WC gives Al2CoCu in Fm-3m, No. 225 a near-Fermi-level density of states (DOS, window half-width ≈ 0.2 eV) of 0.509 states/eV per atom and a mean carrier speed at the Fermi energy of 5.610 10⁵ m/s.
PBE+SOC gives ZnCu in P63/mmc a near-Fermi-level density of states (DOS, window half-width ≈ 0.2 eV) of 0.306 states/eV per atom.
PBE predicts that B1 NSc has a near-Fermi-level density of states (DOS, window half-width ≈ 0.2 eV) of 0.019 states/eV per atom.
PBE+SOC predicts that beta-Sn in I41/amd (at 3 GPa) has a near-Fermi-level density of states (DOS, window half-width ≈ 0.2 eV) of 0.434 states/eV per atom and a mean carrier speed at the Fermi energy of 13.12 10⁵ m/s.
LDA gives C15 Ir2Sr (+3% (001) biaxial strain) a near-Fermi-level density of states (DOS, window half-width ≈ 0.2 eV) of 1.126 states/eV per atom.
PBEsol predicts that B1 CdSe (remark: doubtful) has a near-Fermi-level density of states (DOS, window half-width ≈ 0.2 eV) of 0.203 states/eV per atom.
PBE gives rocksalt HfN in Fm-3m, No. 225 (+1.2% (110) biaxial strain) a near-Fermi-level density of states (DOS, window half-width ≈ 0.2 eV) of 0.315 states/eV per atom, a mean carrier speed at the Fermi energy of 10.45 10⁵ m/s, a polarization-averaged intraband plasma energy of 8.986 eV, a ρ0λ averaged over transport directions of 6.737 10⁻¹⁶ Ω m², a strain-induced change in total energy of 5.283 meV/atom and a direction-averaged in-plane stress σip (positive for tension) of 5.916 GPa. Experiment gives HfN (Fm-3m) a plasma energy of 8.01 eV (film, 295 K, Drude-Lorentz fit to published optical spectra).
WC gives purple plague (Al2Au) in Fm-3m, No. 225 a near-Fermi-level density of states (DOS, window half-width ≈ 0.2 eV) of 0.303 states/eV per atom and a mean carrier speed at the Fermi energy of 10.88 10⁵ m/s.
PBEsol gives D022 Ga3Ta (in the unit cell of TaAl3) a near-Fermi-level density of states (DOS, window half-width ≈ 0.2 eV) of 0.215 states/eV per atom.
r2SCAN gives YLiGe in P63mc a near-Fermi-level density of states (DOS, window half-width ≈ 0.2 eV) of 0.142 states/eV per atom.
PBE predicts that TiNbCN in R3m has a near-Fermi-level density of states (DOS, window half-width ≈ 0.2 eV) of 0.340 states/eV per atom and a mean carrier speed at the Fermi energy of 6.423 10⁵ m/s.
PBE gives hcp Ru in P63/mmc a near-Fermi-level density of states (DOS, window half-width ≈ 0.2 eV) of 0.798 states/eV per atom and a mean carrier speed at the Fermi energy of 6.559 10⁵ m/s.
PBEsol predicts that TiMoN2 in P63/mmc has a near-Fermi-level density of states (DOS, window half-width ≈ 0.2 eV) of 0.585 states/eV per atom, a Hill shear modulus of 224.6 GPa, a Hill Young's modulus EH of 549.9 GPa, an elastic constant C11 of 572.2 GPa, an elastic constant C12 of 195.2 GPa and an elastic constant C13 of 169.9 GPa.
PBEsol gives face-centered cubic Pt a near-Fermi-level density of states (DOS, window half-width ≈ 0.2 eV) of 1.764 states/eV per atom, a mean carrier speed at the Fermi energy of 4.378 10⁵ m/s, a polarization-averaged intraband plasma energy of 8.922 eV and a ρ0λ averaged over transport directions of 3.416 10⁻¹⁶ Ω m². Experimentally, Pt (Fm-3m) has a plasma energy of 5.15 eV (Drude fit by eye to infrared optical constants).
r2SCAN gives delta′-NNb in P63/mmc, No. 194 (pressure: 12 GPa) a near-Fermi-level density of states (DOS, window half-width ≈ 0.2 eV) of 0.167 states/eV per atom, a mean carrier speed at the Fermi energy of 4.836 10⁵ m/s, a polarization-averaged intraband plasma energy of 3.248 eV, an ωp (basal plane) of 3.051 eV, an intraband plasma frequency ωp (E ∥ c) of 3.610 eV and a ρ0λ averaged over transport directions of 23.95 10⁻¹⁶ Ω m². In the lab, NNb (Fm-3m) shows a plasma energy of 8.89 eV (film, Drude-Lorentz fit to a published dielectric function) and a plasma energy of 9.15 eV (film, Drude-Lorentz fit to a published dielectric function).
PBEsol predicts that InSe in Fm-3m, No. 225 (in the unit cell of InTe) has a near-Fermi-level density of states (DOS, window half-width ≈ 0.2 eV) of 0.600 states/eV per atom, a mean carrier speed at the Fermi energy of 7.105 10⁵ m/s, a polarization-averaged intraband plasma energy of 5.676 eV and a ρ0λ averaged over transport directions of 12.07 10⁻¹⁶ Ω m².
PBEsol gives LuAu2 in Fd-3m a near-Fermi-level density of states (DOS, window half-width ≈ 0.2 eV) of 0.785 states/eV per atom, a polarization-averaged intraband plasma energy of 5.477 eV and a ρ0λ averaged over transport directions of 9.217 10⁻¹⁶ Ω m².
BLYP gives AlMoRu2 in P4/mmm, No. 123 a near-Fermi-level density of states (DOS, window half-width ≈ 0.2 eV) of 0.665 states/eV per atom and a mean carrier speed at the Fermi energy of 3.827 10⁵ m/s.
r2SCAN predicts that breithauptite (NiSb) in P63/mmc has a near-Fermi-level density of states (DOS, window half-width ≈ 0.2 eV) of 0.454 states/eV per atom and a mean carrier speed at the Fermi energy of 6.545 10⁵ m/s.
PBEsol+SOC predicts that CsCl-type RuSc (+0.5% (001) biaxial strain) has a near-Fermi-level density of states (DOS, window half-width ≈ 0.2 eV) of 0.918 states/eV per atom and a mean carrier speed at the Fermi energy of 5.128 10⁵ m/s.
SCAN predicts that Heusler LiNi2Sn (in the unit cell of MgNi2Sn) has a near-Fermi-level density of states (DOS, window half-width ≈ 0.2 eV) of 0.664 states/eV per atom, a mean carrier speed at the Fermi energy of 4.514 10⁵ m/s, a spin polarisation in the vicinity of the Fermi level of -33.36 % and a largest single-site spin moment (m_max) of 0.260 μ_B.
PBEsol predicts that B11 TiAg in P4/nmm has a near-Fermi-level density of states (DOS, window half-width ≈ 0.2 eV) of 0.464 states/eV per atom, a mean carrier speed at the Fermi energy of 3.941 10⁵ m/s, a Hill shear modulus of 44.87 GPa, a Hill Young's modulus EH of 120.0 GPa, an elastic constant C11 of 192.8 GPa and an elastic constant C12 of 69.95 GPa.
LDA gives NSc3Y in Pm-3m, No. 221 a near-Fermi-level density of states (DOS, window half-width ≈ 0.2 eV) of 1.465 states/eV per atom.
PBEsol gives hexagonal B2Mg (-1.6% (11-20) biaxial strain) a near-Fermi-level density of states (DOS, window half-width ≈ 0.2 eV) of 0.230 states/eV per atom, a mean carrier speed at the Fermi energy of 8.527 10⁵ m/s, a polarization-averaged intraband plasma energy of 7.287 eV, a ρ0λ averaged over transport directions of 8.629 10⁻¹⁶ Ω m², a strain-induced change in total energy of 5.862 meV/atom and a direction-averaged in-plane stress σip (positive for tension) of -6.510 GPa. Measurements on unstrained B2Mg (P6/mmm) find a plasma energy of 6.3 eV (in the basal plane, 295 K, ellipsometry and reflectivity).